First-principles data

We ran r2SCAN meta-GGA on MoAg (Cmmm, orthorhombic) and found that its crystal density is 10.47 g/cm³, its ⟨dNN⟩ is 2.642 Å, its lattice parameter a is 3.452 Å, its length of lattice vector b is 4.000 Å, its lattice parameter c is 4.681 Å and its ⟨dNN⟩ (Mo site, 14-fold coordination) is 2.959 Å.

When LaNi2B2C (I4/mmm, tetragonal) is calculated with GGA-PBEsol, the crystal density is 7.051 g/cm³, the ⟨dNN⟩ is 1.886 Å, the lattice parameter a is 3.748 Å, the lattice parameter c is 9.722 Å and the ⟨dNN⟩ (La site, 4-fold coordination) is 2.650 Å. Experimentally, LaNi2B2C (I4/mmm) has a = 3.793 Å (298 K).

We ran GGA-PBEsol on Ba2SrIrO6 (Fm-3m, cubic) (-3% uniaxial strain along [001]) (remark: not the ground state) and found that its crystal density is 7.108 g/cm³, its ⟨dNN⟩ is 2.161 Å, its smallest first-neighbour distance of strontium is 2.247 Å, its longest Sr bond length in the first coordination shell is 2.354 Å and its average Poisson strain is 0.700 %.

We ran GGA-PBEsol on NbRu (Cmmm, orthorhombic) and found that its crystal density is 10.45 g/cm³, its ⟨dNN⟩ is 2.640 Å, its lattice parameter a is 3.256 Å, its length of lattice vector b is 4.555 Å, its lattice parameter c is 4.157 Å and its smallest separation between any ruthenium atom and another atom is 2.640 Å.

When ZrGeTe4 (Cmc21, orthorhombic) is calculated with rev-vdW-DF2, the crystal density is 6.311 g/cm³, the ⟨dNN⟩ is 2.761 Å, the lattice parameter a is 4.004 Å, the length of lattice vector b is 16.03 Å, the lattice parameter c is 11.05 Å and the ⟨dNN⟩ (Zr site, 8-fold coordination) is 2.980 Å. Experimentally, it has a = 3.986, b = 15.95, c = 11.021 Å (orthorhombic layered, single crystal XRD, on the paper's own axes).

We ran GGA-PBEsol on ZrSiO4 (Cmmm, orthorhombic) and found that its crystal density is 4.936 g/cm³, its ⟨dNN⟩ is 1.852 Å, its lattice parameter a is 6.370 Å, its length of lattice vector b is 6.550 Å, its lattice parameter c is 2.956 Å and its ⟨dNN⟩ (Zr site, 6-fold coordination) is 2.069 Å. Experimentally, ZrSiO4 (zircon, I41/amd) has a density of 4.7 g/cm³ (mineral).

We ran GGA-PBE on V6SnSb (Pm-3, cubic) (-1% biaxial strain in the (110) plane) and found that its crystal density is 7.559 g/cm³, its ⟨dNN⟩ is 2.503 Å, its smallest first-neighbour distance of vanadium is 2.404 Å, its longest V bond length in the first coordination shell is 3.068 Å and its out-of-plane strain ε⊥ for the (110) orientation is 1.050 %.

When WC-type MoN (P-6m2, hexagonal) is calculated with r2SCAN+D3(BJ), the crystal density is 9.114 g/cm³, the ⟨dNN⟩ is 2.175 Å, the lattice parameter a is 2.855 Å, the lattice parameter c is 2.838 Å and the smallest separation between any molybdenum atom and another atom is 2.175 Å. As measured, it has a = 2.86, c = 2.8 Å (Bh (WC type)). As measured, MoN (phase not stated) has a density of 9180 kg/m³.

When AgBiO2 (R-3m, rhombohedral) is calculated with GGA-PBEsol, the crystal density is 7.984 g/cm³, the ⟨dNN⟩ is 2.121 Å, the lattice parameter a is 3.645 Å, the lattice parameter c is 18.92 Å and the smallest separation between any bismuth atom and another atom is 2.384 Å.

We ran GGA-PBE on PbCO3 (Pnma, orthorhombic) and found that its crystal density is 5.738 g/cm³, its ⟨dNN⟩ is 1.551 Å, its lattice parameter a is 7.208 Å, its length of lattice vector b is 9.091 Å, its lattice parameter c is 4.721 Å and its ⟨dNN⟩ (Pb site, 6-fold coordination) is 2.586 Å. When PbCO3 (Pnma) is measured, the density is 6.58 g/cm³ (cerussite) and a = 6.147, b = 5.183, c = 8.499 Å (diffraction, on the paper's own axes).

When Hg2Zn2Se3Te (Pm, monoclinic) is calculated with GGA-PBEsol, the crystal density is 6.914 g/cm³, the ⟨dNN⟩ is 2.518 Å, the lattice parameter a is 6.965 Å, the length of lattice vector b is 4.225 Å, the lattice parameter c is 7.316 Å and the conventional unit cell angle β is 90.04 °.

We ran GGA-PBE on Ti2Ag (P63/mmc, hexagonal) and found that its crystal density is 6.403 g/cm³, its ⟨dNN⟩ is 2.730 Å, its lattice parameter a is 4.627 Å, its lattice parameter c is 5.695 Å and its ⟨dNN⟩ (Ag site, 11-fold coordination) is 2.898 Å.

When Ti4FeS8 (F-43m, cubic) is calculated with GGA-PBEsol, the crystal density is 3.557 g/cm³, the ⟨dNN⟩ is 2.312 Å, the lattice parameter a is 9.798 Å and the ⟨dNN⟩ (Ti site, 6-fold coordination) is 2.425 Å.

We ran GGA-PBEsol on vacancy-ordered double perovskite Cs2HfI6 (+3% biaxial strain in the (110) plane) and found that its crystal density is 5.005 g/cm³, its ⟨dNN⟩ is 3.097 Å, its smallest first-neighbour distance of hafnium is 2.830 Å, its longest Hf bond length in the first coordination shell is 2.842 Å and its out-of-plane strain ε⊥ for the (110) orientation is -1.395 %.

When WReS3Se (P3m1, trigonal) is calculated with PBE+D3(BJ), the crystal density is 8.370 g/cm³, the ⟨dNN⟩ is 2.421 Å, the lattice parameter a is 3.220 Å, the lattice parameter c is 12.05 Å and the ⟨dNN⟩ (W site, 6-fold coordination) is 2.474 Å.

We ran GGA-PBE on cubic ZrN and found that its crystal density is 7.197 g/cm³, its ⟨dNN⟩ is 2.298 Å, its lattice parameter a is 4.596 Å and its ⟨dNN⟩ (N site, 6-fold coordination) is 2.298 Å. Experimentally, it has a density of 7.349 g/cm³ (NaCl type, X-ray density) and a = 4.567 Å (NaCl type).